Computed values

tetragonal TiCo3Al2 (space group P4/mmm, no. 123) / PBEsol+DMFT / calculated VBM–CBM gap: 0.00 eV
tetragonal NiGe2 (nickel digermanide) (space group I4/mcm, no. 140) / HSE06 / calculated VBM–CBM gap: 0.00 eV
Mo2Pb3Sb (space group Fmm2) / HISS / calculated VBM–CBM gap: 0.00 eV
tetragonal YC2 (space group I4/mmm), -2% uniaxial strain along [110] / HISS / calculated VBM–CBM gap: 0.00 eV; vs experimental value: unstrained YC2 (I4/mmm): band gap 0 eV (a metal, no gap)
monoclinic ZnCd2HgS3Se (space group Pm, no. 6) / PBEsol / calculated VBM–CBM gap: 0.39 eV
wurtzite GaN (space group P63mc), +1.2% uniaxial strain along [1-100] / HSE06 / calculated VBM–CBM gap: 3.12 eV; vs experimental value: unstrained GaN (hexagonal, P63mc): band gap 3.36 eV (300 K)
rhombohedral In3Se (space group R-3m, no. 166) / HSE06 / calculated VBM–CBM gap: 0.00 eV
HgGaBr4 (space group P-1), at 3 GPa / B1WC / calculated VBM–CBM gap: 3.35 eV
monoclinic Ti3N4 (trititanium tetranitride) (space group C2/m, no. 12), constrained to the Hf3N4 lattice / r²SCAN / calculated VBM–CBM gap: 0.71 eV; vs experimental value: unstrained Ti3N4 (phase not stated): optical gap 0.93 eV
orthorhombic Se (elemental selenium) (space group Cmme, no. 67) / HSE06+D3 / calculated VBM–CBM gap: 1.37 eV; vs experimental value: Se (hexagonal, P3121): band gap 1.77 eV
tetragonal hafnium dioxide, -1.2% isotropic strain within the (100) plane / revTPSS / calculated VBM–CBM gap: 4.61 eV; vs experimental value: unstrained HfO2 (phase not stated): band gap 6.0 eV
monoclinic CsPdBr3 (space group C2/m, no. 12), +3% isotropic strain within the (100) plane / M06-SX / calculated VBM–CBM gap: 3.16 eV
rhombohedral ZnAg (space group R-3m, no. 166), constrained to the AuAg lattice / BEEF-vdW / calculated VBM–CBM gap: 0.00 eV; vs experimental value: unstrained ZnAg (phase not stated): band gap 0 eV (metallic, no gap)
LaCuO3 (space group R-3c), -0.5% biaxial strain in the (10-10) plane / PBEsol / calculated VBM–CBM gap: 0.00 eV
tetragonal HfPt2Zn (space group P4/mmm, no. 123) / HSE06 / calculated VBM–CBM gap: 0.00 eV
triclinic P8Se3S (space group P1, no. 1) / r2SCAN+D4+SOC / calculated VBM–CBM gap: 0.50 eV
tetragonal HfScZnGa (space group I-4m2, no. 119), constrained to the HfTiZnGa lattice / HSE06 / calculated VBM–CBM gap: 0.00 eV
orthorhombic Fr2Rb6Te3Se (space group Fmm2, no. 42) / r²SCAN / calculated VBM–CBM gap: 1.94 eV
CaMg5N4 (space group C2) / PBEsol / calculated VBM–CBM gap: 1.09 eV
hexagonal PdWP2 (space group P63/mmc, no. 194) / r2SCAN+rVV10 / calculated VBM–CBM gap: 0.00 eV
cubic BaSr3O4 (space group Pm-3m, no. 221) / SCAN / calculated VBM–CBM gap: 2.90 eV
KVOBr3Cl (space group P1) / DD-PBE0+SOC / calculated VBM–CBM gap: 2.40 eV
monoclinic Li3H3I2ClBr3 (space group Cm, no. 8), (001) biaxial strain, ε_∥ = +1%, ε_⊥ = 0 / DD-r2SCANH+SOC / calculated VBM–CBM gap: 6.67 eV
monoclinic LaGaSeS (space group Pm, no. 6) / LC-ωPBE+SOC / calculated VBM–CBM gap: 5.30 eV